Simulation summary

DFT (r2SCAN) predicts that a free-standing 2D crystal of Cd2AsPSe6 (remark: doubtful) has an E_vac − E_CBM of 4.45 eV.
PET-OMat-S (machine-learned potential) predicts that In3Al2AsSb4 (R3m, #160) has an isotropic shear modulus μ (Hill approximation) of 21.35 GPa, a Hill Young's modulus EH of 54.84 GPa, an elastic stiffness c11 of 73.62 GPa, an elastic stiffness c12 of 28.87 GPa, an elastic stiffness c13 of 23.10 GPa and an elastic stiffness c33 of 84.06 GPa.
revTPSS gives tellurium-site arsenic in Sn3Se2Te (P-3m1, #164) (sublattice concentration 1/4) (remark: doubtful: it includes the strain energy of another functional's geometry) a substitution energy E_sub of 0.63 eV.
DFT (r2SCAN) predicts that a (0 1 0)-oriented surface of GaAlN2 (Pmc21, #26) (16.5-Å-thick slab) (remark: doubtful: it includes the strain energy of another functional's geometry) has a surface energy γ of 1.88 J m-2.
SevenNet-l3i5 (machine-learned potential) gives Ti3Sn2Sb2 (C2/m, #12) an isotropic shear modulus μ (Hill approximation) of 20.53 GPa and a Hill Young's modulus EH of 55.76 GPa.
DFT (PBEsol) gives a (11-20) slab of YB2 (around 12 angstroms thick, outermost yttrium swapped out for hafnium) a density of states within about 0.2 eV of the Fermi energy of 0.454 states/eV per atom.
SevenNet-l3i5 (machine-learned potential) predicts that Zr3CuPd3Si2 (P-62m, #189) has an atomic volume of 16.8 Å3/atom.
PBEsol+D3 gives a free-standing 2D crystal of Sn3Ge3H2 a density of states within about 0.2 eV of the Fermi energy of 0.050 states/eV per atom.
DFT (PBE) gives Sn3ZnO4 (Pm-3m) a density of states within about 0.4 eV of the Fermi energy of 0.215 states/eV per atom.
DFT (LDA) gives Mo substituting for Ta in Li2TaNbO6 (R3) (1 in 4) (remark: doubtful) a net spin magnetization integrated over the cell of 0.332 Bohr magnetons and a largest single-site spin moment (m_max) of 0.197 Bohr magnetons.
In experiments on La2CuO4 (Fmmm), the volume is 13.65 Å³/atom (diffraction). revPBE predicts that La2CuO4 (Fmmm) has an atomic volume of 14.9 Å3/atom.
PET-OMat-S (machine-learned potential) predicts that Hf3P2SeS2 (Amm2, #38) has a heat of formation of -1.05 eV/atom.